{"formula": "tetragonal LiAlO₂ (lithium aluminum oxide)", "sg": "I-42d", "xc": "r²SCAN", "atomic volume [Å3/atom]": 10.0, "measured": "LiAlO2 (P41212): volume = 10.52 Å³/atom (diffraction)"}
{"formula": "stannite CdCu₂SiTe₄", "sg": "I-42m", "xc": "r²SCAN", "atomic volume [Å3/atom]": 28.0}
{"formula": "hexagonal Mg₂PtAl intermetallic", "sg": "P6₃/mmc", "xc": "HISS", "atomic volume [Å3/atom]": 17.6}
{"formula": "cubic perovskite TlNiF3", "sg": "Pm-3m", "xc": "HSE06", "atomic volume [Å3/atom]": 14.0}
{"formula": "tetragonal LaCu₆As₂ (lanthanum copper arsenide)", "sg": "P4/mmm", "xc": "PBEsol", "atomic volume [Å3/atom]": 15.1}
{"formula": "orthorhombic AlNi₅ intermetallic", "sg": "Cmmm", "xc": "rVV10", "atomic volume [Å3/atom]": 11.3}
{"formula": "monoclinic GaInMgO₆Zn₂", "sg": "Pm", "case": "(001) plane strained biaxially by +0.5%", "xc": "r²SCAN", "atomic volume [Å3/atom]": 12.0}
{"formula": "triclinic ordered ZnSiP₀.₅SbAs₀.₅", "sg": "P1", "case": "P1 ordering, 67% unlike pairs", "xc": "r²SCAN", "atomic volume [Å3/atom]": 23.6}
{"formula": "RbAgF6", "sg": "R-3m", "xc": "HSE06", "atomic volume [Å3/atom]": 17.2}
{"formula": "monoclinic C₂H₈IN", "sg": "C2/m", "case": "at a pressure of 1.5 GPa", "xc": "rVV10", "atomic volume [Å3/atom]": 10.1}
{"formula": "tetragonal Mg₂Ge (magnesium germanide)", "sg": "P4/nmm", "xc": "LDA", "atomic volume [Å3/atom]": 19.8}
{"formula": "tetragonal Ca₄CuO₅ (calcium copper oxide)", "sg": "I4/m", "xc": "PBEsol", "atomic volume [Å3/atom]": 12.7}
{"formula": "Hf3Zr2VN6", "sg": "P3m1", "case": "+1% biaxial strain in the (0001) plane", "xc": "r²SCAN", "atomic volume [Å3/atom]": 11.5}
{"formula": "monoclinic ordered Ga₀.₄Al₀.₃In₀.₃P₀.₄Sb₀.₆", "sg": "Cm", "xc": "PET-OMat-S (machine-learned potential)", "atomic volume [Å3/atom]": 27.8}
{"formula": "trigonal Ba₃Nb₂ZrO₉ (barium niobium zirconium oxide)", "sg": "P-3m1", "xc": "SevenNet-0 (machine-learned potential)", "atomic volume [Å3/atom]": 14.7}
{"formula": "hexagonal ordered Sn₂SiTe₀.₅Se₀.₅", "sg": "P-6m2", "xc": "PET-MAD-S 1.6 (machine-learned potential)", "atomic volume [Å3/atom]": 25.2}